| Formula | Space group | Case | Theory | Remark | Volume [Å³/atom] | expt. |
|---|---|---|---|---|---|---|
| Ca4N2ClI | R-3m | - | r²SCANh+SOC | - | 20.8 | - |
| TeO2 | Fdd2 | - | r2SCAN | - | 15.8 | TeO2 (P41212): volume 14.70 Å³/atom (diffraction) |
| Be6S5O | P31m | - | rVV10 | - | 13.1 | - |
| Y2PSb | P4/mmm | - | LDA | - | 24.6 | - |
| Ca4PBiBr2 | P2/m | - | HSE06 | - | 30.4 | - |
| Ga3Mg | Pm-3m | - | PBEsol+SOC | - | 17.7 | - |
| Ba4LiB3N6 | Im-3m | - | HSE06 | - | 17.2 | - |
| Pd7Ti | Fm-3m | -1.5% biaxial strain in the (001) plane | r²SCAN+SOC | - | 14.7 | - |
| Al3P2N | P-4m2 | - | r2SCAN | - | 16.4 | - |
| CrTi4 | I4/m | -1.5% biaxial strain in the (001) plane | HSE06 | - | 15.7 | - |
| V4WTa3Ge4 | I4mm | - | PBEsol | - | 14.7 | - |
| GaSnCsF6 | P1 | -3.6% uniaxial strain along [001] | r2SCAN | doubtful | 17.8 | - |
| AlRuTa | Cmcm | - | r²SCAN+SOC | - | 15.7 | - |
| Sr3CaS4 | Cmmm | - | vdW-DF-C09 | - | 25.7 | - |
| Ge5Si2C | Cmm2 | - | rSCAN | - | 19.0 | - |
| Sn2Pb3SeTe4 | R-3m | - | PBEsol | - | 31.4 | - |
| B20 PtAl | P213 | - | HISS | - | 14.3 | - |
| HgPtNbLi | F-43m | - | PET-OMat-S (machine-learned potential) | - | 16.5 | - |
| RhMoZrHf | P4mm | - | mBEEF | - | 17.5 | - |
| LiO8 | Cm | - | r2SCAN | - | 10.3 | - |
| B1 barium oxide | - | - | PET-OMAD-S (machine-learned potential) | - | 20.9 | - |
| ZrBi2SrO6 | R3 | at 2 GPa | TM | - | 15.3 | - |
| Al2InNAs2 | Cm | at 12 GPa | r²SCAN-L | - | 17.4 | - |
| Cd3ZnSe4 | Amm2 | - | r2SCAN | - | 28.6 | - |